Calculated properties

With r²SCAN-L, we obtain for hcp elemental chromium a volume of 12 Å³ per atom. Experiment gives Cr (Im-3m) a volume of 11.99 Å³/atom (diffraction).

Calculations on tetragonal xenon(II) fluoride (space group I4/mmm) (+1.5% axial strain in the [001] direction) with r²SCAN+D3(BJ) yield a volume of 21 Å³ per atom.

Calculations on rhombohedral HfSTe (space group R-3m) (at 8 gigapascals) with rev-vdW-DF2 yield a volume of 22 Å³ per atom.

Calculations on tetragonal Mn2AlSi (manganese aluminum silicide) (space group I4/mmm) (AFM, alternating (001) planes) with PBEsol yield a volume of 12 Å³ per atom.

With SevenNet-0 (machine-learned potential), we obtain for Co2Pt5Ni5 (space group C2/m) a volume of 13 Å³ per atom.

With PBEsol, we obtain for cubic Na3Zn intermetallic (space group Fm-3m) a volume of 27 Å³ per atom.

Calculations on tetragonal TaAu5 intermetallic (space group P4/mmm) (+0.75% axial strain in the [100] direction) with EAM (force field) yield a volume of 17 Å³ per atom.

Calculations on rhombohedral ordered Ta0.2Nb0.8P (space group R-3m) (at 6 gigapascals) with PBEsol yield a volume of 15 Å³ per atom.

Calculations on Ca3InNSb2 (space group Immm) with PBEsol yield a volume of 24 Å³ per atom.

Calculations on trigonal Cd5MgSe4Te2 (space group P3m1) (+1.6% axial strain in the [11-20] direction) with PBEsol yield a volume of 30 Å³ per atom.

With r2SCAN, we obtain for orthorhombic copper cadmium germanium selenide (space group Aem2) a volume of 23 Å³ per atom.

With MACE-MPA-0 (machine-learned potential), we obtain for GaBN2 (space group P3m1) a volume of 9 Å³ per atom.

With r2SCAN, we obtain for monoclinic Hf3CN2 (space group C2/m) a volume of 12 Å³ per atom.

With r²SCAN+rVV10, we obtain for orthorhombic ZrSnTe10 (zirconium tin telluride) (space group Amm2) a volume of 35 Å³ per atom.

With PBEsol, we obtain for tetragonal Sr2HfNbS6 (strontium hafnium niobium sulfide) (space group P4/mmm) a volume of 23 Å³ per atom.

Calculations on tetragonal ordered Cs0.5Rb0.5LiTe (space group P4mm) with LDA yield a volume of 31 Å³ per atom.

With vdW-DF2, we obtain for hexagonal CaAuAs (calcium gold arsenide) (space group P63mc) a volume of 25 Å³ per atom.

Calculations on Os3Si (space group Fm-3m) with PET-OMat-S (machine-learned potential) yield a volume of 14 Å³ per atom.

Calculations on hexagonal Fe3Sn intermetallic (space group P63/mmc) with HSE06 (remark: doubtful) yield a volume of 15 Å³ per atom. Experimentally, Fe3Sn (P63/mmc) has a volume of 13.98 Å³/atom (diffraction).

Calculations on orthorhombic Cd2LaPt intermetallic (space group Cmcm) with PET-OMat-S (machine-learned potential) yield a volume of 24 Å³ per atom.

Calculations on trigonal In2Al4As3P3 (space group P3m1) (+0.75% (0001) biaxial strain) with r2SCAN yield a volume of 24 Å³ per atom.

Calculations on tetragonal URuGa5 intermetallic (space group P4/mmm) with PBEsol (remark: not the ground state) yield a volume of 17 Å³ per atom.

With LDA, we obtain for tetragonal SrZrO3 (space group I4/mcm) (at 3 GPa) a volume of 13 Å³ per atom. Measurements on SrZrO3 (Pnma) at ambient pressure find a volume of 13.79 Å³/atom (diffraction).

Calculations on BaSrMg5Au5 (space group Pmmm) with PBEsol yield a volume of 22 Å³ per atom.